Calculated properties

Within r2SCAN meta-GGA, AuMn [Pm3̄m] (on the lattice of NiMn) is found to have an elastic constant C12 of 404.3 GPa, an elastic constant C44 of 198.7 GPa, a largest spin moment on one atom of 3.740 μB and a Poisson's ratio (Hill average) of 0.414. In experiments on unstrained AuMn (phase not stated), the ordered moment is 4.6 μB (for Mn, neutron diffraction).
fcc Ni was studied in r2SCAN meta-GGA, where its elastic constant C12 equals 181.5 GPa, its elastic constant C44 equals 146.1 GPa, its largest spin moment on one atom equals 0.722 μB, its Poisson's ratio (Hill average) equals 0.296, its longitudinal speed of sound in a polycrystal equals 6.307 km/s and its transverse speed of sound in a polycrystal equals 3.395 km/s. In experiments on it, the C12 is 150 GPa (fcc, single crystal, 300 K), the C44 is 124 GPa (fcc, single crystal), the ordered moment is 0.62 μB (for Ni, neutron scattering), the Poisson's ratio is 0.31 (fcc), the longitudinal speed of sound is 5700 m/s (293 K) and the transverse speed of sound is 2960 m/s, or 2.96 km/s (from measured elastic properties).
Within DFT (PBE), L12 FePd₃ [Pm3̄m] is found to have an elastic constant C12 of 141.0 GPa, an elastic constant C44 of 91.39 GPa, a largest spin moment on one atom of 3.293 μB, a Poisson's ratio (Hill average) of 0.326, a longitudinal speed of sound in a polycrystal of 4.927 km/s and a transverse speed of sound in a polycrystal of 2.505 km/s. When FePd3 (Pm-3m) is measured, the C44 is 90 GPa (L12 ordered (Cu3Au type), 80 K) and the ordered moment is 3 μB (for Fe, atomically ordered, neutron diffraction).
Within r2SCAN meta-GGA, MoCo₂Al [P4/mmm] (on the lattice of TiCo2Al) is found to have an elastic constant C12 of 103.7 GPa, an elastic constant C13 of 191.8 GPa, an elastic constant C33 of 334.1 GPa, an elastic constant C44 of 131.4 GPa, a largest spin moment on one atom of 1.334 μB and a Poisson's ratio (Hill average) of 0.301.
CrHfCN [P4/mmm] was studied in DFT (PBEsol), where its elastic constant C12 equals 179.9 GPa, its elastic constant C13 equals 102.9 GPa, its elastic constant C33 equals 485.0 GPa, its elastic constant C44 equals 131.9 GPa, its largest spin moment on one atom equals 1.984 μB and its Poisson's ratio (Hill average) equals 0.228.
alpha-Fe was studied in DFT (PBEsol), where its elastic constant C12 equals 164.1 GPa, its elastic constant C44 equals 123.2 GPa, its largest spin moment on one atom equals 2.086 μB, its Poisson's ratio (Hill average) equals 0.296, its longitudinal speed of sound in a polycrystal equals 6.382 km/s and its transverse speed of sound in a polycrystal equals 3.435 km/s. When it is measured, the C12 is 141 GPa (α, bcc, single crystal, 298 K), the C44 is 118 GPa (single crystal, 300 K), the ordered moment is 2.2 μB (for Fe, neutron scattering), the Poisson's ratio is 0.28 (α, bcc), the longitudinal speed of sound is 5.95 km/s (polycrystal, electrolytic) and the transverse speed of sound is 3.2 km/s (isotropic average).
MnPtAs [F4̄3m] was studied in DFT (PBE), where its elastic constant C12 equals 114.3 GPa, its elastic constant C44 equals 26.04 GPa, its largest spin moment on one atom equals 3.813 μB, its Drude plasma energy (mean over directions) equals 4.059 eV, its resistivity times mean free path, ρλ (mean over directions) equals 19.38 10⁻¹⁶ Ω m² and its Poisson's ratio (Hill average) equals 0.429.
Ni₂Si [Fm3̄m] (on the lattice of Pd2Si) was studied in r2SCAN meta-GGA, where its elastic constant C12 equals 32.34 GPa, its elastic constant C44 equals 38.93 GPa and its largest spin moment on one atom equals 0.214 μB.